Simulation summary

- monoclinic Al2B2AsBi3 (C2): AM05 (remark: doubtful: it includes the strain energy of another functional's geometry) ΔHf 0.43 eV per atom
- rhombohedral MgHg3SeTe3 (R3m), biaxially strained by +0.8% in the (0001) plane: hybrid DFT (HSE06) cell volume per atom 33.8 Å^3/atom
- rhombohedral Mg2In3GaO8 (R-3m): DFT (LDA) average electronic part of the relative permittivity 3.925, long-wavelength index of refraction (isotropic average) 1.981, birefringence (ne − no) 0.004
- rhombohedral CdZn4Te5 (R3m): DFT (r2SCAN) (remark: without LO-TO splitting) highest phonon wavenumber at q = 0 (without LO–TO splitting) 196 cm^-1
- tetragonal YRuIrSi2 (I-4m2): DFT (r2SCAN) ΔHf -1.12 eV per atom
- YScC (P2/m): MS-B86bl DOS near EF (about ±0.4 eV) 0.692 states/eV per atom, excess enthalpy over a mechanical mixture of R-3m Y2C and R-3m Sc2C 21.18 meV per atom
- tetragonal Ta5Rh (P4/mmm): DFT-PBEsol cell volume per atom 16.9 Å^3/atom
- triclinic TiAgF6 (P-1): DFT (r2SCAN) lattice parameter a 5.070 Å, b-axis length 5.198 Å, unit cell dimension c 5.503 Å, mass per unit volume 4.043 g/cm3, average nearest-neighbor distance 1.899 Å, shortest bond length from Ti to its first coordination sphere 1.829 Å [experiment: a = 5.16, b = 5.161, c = 5.675 Å (powder, on the paper's own axes)]
- rhombohedral MgCd3Sn2O8 (R-3m): DFT-PBEsol min. optical phonon freq. at Γ (imag. as negative) 66.75 cm^-1, average κL at 300 K 8.222 W/(m K), κ_lat ⊥ c at 300 K 7.498 W/(m K), lattice thermal conductivity in the c direction at 300 K 9.670 W/(m K), isotopically pure lattice thermal conductivity κ_pure at 300 K, averaged over x, y and z 8.371 W/(m K)
- tetragonal MnPd8 (I4/mmm): HSEsol theoretical electronic band gap 0.00 eV
- Rh2CuAl (P4/mmm): DFT-PBEsol bulk modulus K 218 GPa
- rhombohedral LaNiZnSi (R3m): DFT (r2SCAN) cell volume per atom 18.9 Å^3/atom
- cubic burnt lime (CaO) (Pm-3m): HSE12s theoretical electronic band gap 4.86 eV [experiment: CaO (Fm-3m): band gap 6.9 eV (direct, optical)]
- monoclinic CoNi3Al2 (P2/m): PBEsol+DMFT largest local d moment surviving at long times in the paramagnet 1.054 μB, largest unscreened (instantaneous) d-shell local moment 1.656 μB, mass enhancement m*/m 2.359
- tetragonal CaFe2Si2 (I4/mmm), -2% uniaxial strain parallel to [100]: hybrid DFT (HSE06) DOS near EF (about ±0.2 eV) 0.399 states/eV per atom, spin polarisation in the vicinity of the Fermi level -12.22 %, maximum spin magnetic moment on a single atom 3.010 μB
- Na3TaSe4 (I-42m): TASK orientationally averaged effective hole mass (harmonic average) 3.782 m_e
- L12 Au3Ni (Pm-3m): hybrid DFT (HSE06) (remark: without LO-TO splitting) highest phonon wavenumber at q = 0 (without LO–TO splitting) 168 cm^-1
- tetragonal SbAlO2S (P4mm): DFT-PBEsol cell volume per atom 14.5 Å^3/atom
- MgCd3As8 (C222): DFT-PBEsol electron band mass 0.22 m_e
- tetragonal scheelite bismuth vanadium tetraoxide (I41/a), biaxially strained by -1% in the (001) plane: DFT-PBEsol min. optical phonon freq. at Γ (imag. as negative) 74.60 cm^-1, average electronic part of the relative permittivity 7.192, long-wavelength index of refraction (isotropic average) 2.682, birefringence (ne − no) -0.229 [experiment: unstrained BiVO4 (phase not stated): refractive index 2.45 (at 670 nm, mean index)]
- tetragonal Zn2SeTe (I-42d): revTPSS electron band mass 0.10 m_e
- tetragonal WAs (P4/nmm): PBEsol+SOC DOS near EF (about ±0.2 eV) 0.482 states/eV per atom, average electron speed at the Fermi level 5.741 10⁵ m/s
- trigonal RbK5P2 (P3m1), biaxially strained by -0.75% in the (0001) plane: DFT-PBEsol min. optical phonon freq. at Γ (imag. as negative) 52.31 cm^-1
- orthorhombic Mg4HgSe2Te3 (Imm2): HSEsol theoretical Eg^dir 1.955 eV, orientationally averaged effective hole mass (harmonic average) 0.448 m_e, modulus of rigidity (Hill average) 14.47 GPa, Hill Young's modulus EH 39.13 GPa, Hill-averaged Poisson ratio 0.352, longitudinal sound velocity vl (polycrystalline) 3.704 km s⁻¹
- trigonal La2ZrN3 (P-3m1): DFT-PBEsol bulk modulus K 170 GPa
- Sr2PBr (I41/amd): MS-B86bl ΔHf -1.60 eV per atom
- TiSnO4 (I-4m2), +1.5% biaxial strain in the (001) plane: HSE06+BSE Eb^exc of the direct-exciton ground state 0.742 eV, first bright exciton energy EX 3.469 eV, index of refraction at 589 nm (excitons included) 2.302
- orthorhombic Ti2RuAl5 (Cmmm): mBEEF DOS near EF (about ±0.2 eV) 0.615 states/eV per atom
- orthorhombic Li3Ti3Ir3SnSi2 (Imm2), biaxially strained by +1.5% in the (100) plane: DFT (r2SCAN) min. optical phonon freq. at Γ (imag. as negative) 98.89 cm^-1
- YPd5Te (P4/mmm): DFT (LDA) ΔHf -0.63 eV per atom
- monoclinic SiGe5P8 (Cc): rev-vdW-DF2 (remark: doubtful: it includes the strain energy of another functional's geometry) ΔHf 0.15 eV per atom
- NbNO (C2/m): BLYP cell volume per atom 14.3 Å^3/atom [experiment: NbNO (P21/c): volume 10.65 Å³/atom (diffraction)]